r²SCAN gives YIr intermetallic (P63/mmc) a volume of 22.8 Å3/atom. In experiments on YIr (Pm-3m), the volume is 19.65 Å³/atom (diffraction).

GFN1-xTB (tight binding) predicts that GaAl2BP4 (P3m1) has a volume of 19.4 Å3/atom.

HSE06 gives Cd2Ge2PSbAs2 (C2) a volume of 26.0 Å3/atom.

r²SCAN gives B3P2Bi (P3m1) a volume of 14.4 Å3/atom.

r²SCAN gives Au2AgZn intermetallic (P4/mmm) a volume of 16.5 Å3/atom.

PBEsol gives Ga3BP4 (R3m) (+1% uniaxial strain along [0001]) a volume of 18.0 Å3/atom.

PBEsol predicts that MgHfIrAl (F-43m) has a volume of 16.2 Å3/atom.

r²SCAN gives the yttrium scandium silver oxide Y2ScAg3O6 (C2/m) a volume of 15.5 Å3/atom.

vdW-DF3-opt1 predicts that rock-salt CdSe (pressure: 1 GPa) has a volume of 22.4 Å3/atom. Experiment gives CdSe (P63mc) at ambient pressure a volume of 28.05 Å³/atom (diffraction).

PBEsol gives the rubidium tantalum niobium oxide Rb2TaNbO6 (Imm2) a volume of 13.3 Å3/atom.

r²SCAN predicts that Sc5In3N8 (R-3m) has a volume of 11.8 Å3/atom.

r²SCAN predicts that Ni5ZnSe (P4/mmm) has a volume of 12.0 Å3/atom.

PBEsol predicts that RbAlPH (P63mc) has a volume of 21.3 Å3/atom.

LDA gives Zr4BN3 (Pm-3m) a volume of 12.0 Å3/atom.

HSE12 predicts that the titanium niobium silicide Ti2NbSi2 (P4/mbm) has a volume of 15.1 Å3/atom.

r²SCAN+D3(BJ) predicts that Bi2Te3-type In2Te3 has a volume of 30.9 Å3/atom. When In2Te3 (F-43m) is measured, the volume is 35.18 Å³/atom (diffraction).

SevenNet-0 (machine-learned potential) predicts that Pt2RhZn (Pmm2) has a volume of 14.9 Å3/atom.

PET-OMat-S+D3(BJ) (machine-learned potential) predicts that BAl4Sb5 (Cm) has a volume of 26.6 Å3/atom.

PBEsol gives the tantalum nickel arsenide TaNi2As2 (P-3m1) a volume of 14.9 Å3/atom.

r²SCAN predicts that MgBe2ZnS4 (P-42m) has a volume of 17.6 Å3/atom.

HSE06+D3 gives Al2Ca2S2Se3 (P-3m1) a volume of 24.8 Å3/atom.

r²SCAN+D3(BJ)-ATM gives BaCaMg intermetallic (I4mm) ((110) biaxial strain, ε = -1%) a volume of 40.7 Å3/atom.

PET-MAD-S 1.6 (machine-learned potential) gives Na3BrI2 (I4/mmm) a volume of 31.0 Å3/atom.

PET-OMAD-S+D3(BJ) (machine-learned potential) predicts that ZrSrAs2O8 (C2/m) (pressure: 12 GPa) has a volume of 12.1 Å3/atom.